First-principles data

[vdW-DF-C09] stannite-type CuMn2InSe4 (I-42m): calculated bandgap energy = 0.92 eV
[GGA-PBEsol] CrB-type SiY (#63): density ρ = 4.613 g/cm³, average nearest-neighbor distance = 2.701 Å, a = 4.234 Å, b = 10.47 Å, unit-cell parameter c = 3.800 Å, average nearest-neighbor distance at the 9-coordinate Si site = 2.869 Å [measured: density 4.53 g/cm³ (X-ray), a = 4.251, b = 10.526, c = 3.826 Å (on the paper's own axes)]
[HLE17] MgGa2HfO6 (R3) (remark: doubtful): hole conductivity effective mass (directional harmonic mean) = 2.551 m₀
[vdW-DF3-opt1] Rb2WClI2Br3 (Fmm2): density of states within about 0.2 eV of the Fermi energy = 1.200 states/eV per atom